First-principles data

Within PBEsol+D3(BJ), a S substitutional on F in Ca3PbF8 (calcium lead fluoride) in #221 (sublattice concentration 1/16) is found to have a net μ_spin per cell of 1 Bohr magnetons and a maximum atom-resolved spin moment of 0.448 Bohr magnetons.
A neutral Sn-on-Mg antisite defect in Mg4SnSiO8 in #216 (cell size N_atoms = 28) was studied in PBE0@PBE, where its computed highest occupied to lowest unoccupied eigenvalue gap equals 2.405 eV.
Within LDA, the (100) facet of titanium(IV) oxide-II in #60 (slab thickness = 9.0 Å) is found to have a valence band maximum below the vacuum level of 8.08 eV. In experiments on TiO2 (phase not stated), the ionisation energy is 7.3 eV.
Within r²SCAN, the (11-20) facet of GeSi3C3Sn in #156 (slab thickness = 6.8 Å) is found to have a valence band maximum below the vacuum level of 4.79 eV.
Within GGA-PBE, a neutral Pt-site vacancy (next to 4 Pd and 8 Pt) in LiPt6Pd intermetallic in #123 (32-site supercell, all Δμ = 0 relative to the elemental phases) is found to have a formation energy E_f of 1.30 eV.
The (11-20) facet of CuZn intermetallic in #166 (slab thickness = 7.8 Å) was studied in GGA-PBE, where its workfunction equals 4.02 eV.
The (11-20) facet of zinc tin nitride in #156 (slab thickness = 6.8 Å) was studied in GGA-PBEsol, where its electron affinity (EA) equals 5.09 eV.
The (11-20) facet of GdAgS2 (gadolinium silver sulfide) in #160 (slab thickness = 6.6 Å) was studied in GGA-PBE, where its maximum atom-resolved spin moment equals 6.786 Bohr magnetons.
The (11-20) facet of Nb4C2PS in #187 (slab thickness = 6.6 Å) was studied in PET-OMAD-S (machine-learned potential), where its E_surf equals 2.29 J m-2.
Within GGA-PBEsol, Rb2KNaS6 (rubidium potassium sodium sulfide) in #8 is found to have a shear sound speed (polycrystalline) of 1.869 km s⁻¹ and a θD from elastic constants of 208.8 K.
YSc2AlN4 in Cmmm was studied in TPSS (remark: doubtful: it includes the strain energy of another functional's geometry), where its mixing enthalpy with respect to Cmmm YSc3N4 and Cmmm YAl3N4 equals 24.63 meV/atom.
A neutral Sn-site vacancy in ordered Sn0.25Si0.75 in #164 (supercell of 32 atoms, under tin-rich conditions) was studied in GGA-PBEsol, where its formation energy E_f equals 1.54 eV.
Within SevenNet-l3i5 (machine-learned potential), Si substituting for Bi in BiTaN2S in P-6m2 (1 in 6) is found to have a ΔE_sub of -3.27 eV.
Within GGA-PBEsol, dipotassium fluorophosphate in #62 is found to have an average volume per atom of 16.2 Å3/atom. Experiment gives it a volume of 16.29 Å³/atom (diffraction).
Mg3CdZn2S6 in C2 was studied in GGA-PBEsol, where its average volume per atom equals 21.7 Å3/atom.
A neutral Cl-on-Br antisite defect in ordered LiCl0.5Br0.5 in #123 (cell size N_atoms = 32) was studied in GGA-PBEsol, where its computed largest Eg near the Fermi energy equals 5.137 eV and its computed highest occupied to lowest unoccupied eigenvalue gap equals 5.137 eV.
Al4PAs2Sb in #156 was studied in PET-MAD-S 1.6 (machine-learned potential), where its formation enthalpy equals -0.50 eV atom⁻¹.
NbTi3O8 (niobium titanium oxide) in #25 was studied in LDA, where its density of states within about 0.4 eV of the Fermi energy equals 0.491 states/eV per atom.
A sheet of Sb2SeTe2 in #160 (3L) was studied in HSE, where its computed Eg^dir equals 0.247 eV. In the lab, bulk Sb2SeTe2 (alloy, R-3m) shows a band gap of 0.42 eV (98 K, FTIR).
The (11-20) facet of L11 NiCu (slab thickness = 4.9 Å) was studied in GGA-PBE (remark: doubtful: it includes the strain energy of another functional's geometry), where its E_surf equals 2.03 J m-2.
Within SCAN, a neutral P-on-Ga antisite defect in gallium monophosphide (supercell of 32 atoms, under phosphorus-rich conditions) (remark: doubtful: it includes the strain energy of another functional's geometry) is found to have a formation energy E_f of 2.32 eV.
Within r²SCAN, the (0001) facet of dhcp aluminium (slab thickness = 16.2 Å) is found to have a workfunction of 4.10 eV. Experimentally, Al (Fm-3m) has a work function of 4.24 eV (298 K, contact potential difference).
Within r²SCAN+D3(BJ), a Cd substitutional on Ga in ScCu2GaO4 (scandium copper gallium oxide) in #164 (sublattice concentration 1/4) is found to have a ΔE_sub of 2.54 eV.
An Au substitutional on Mg in MgZn2O3 (magnesium zinc oxide) in #156 (biaxially strained by +0.75% in the (0001) plane ({111} in cubic notation), substituted fraction 1/4) was studied in WC (remark: doubtful: it includes the strain energy of another functional's geometry), where its ΔE_sub equals 7.12 eV.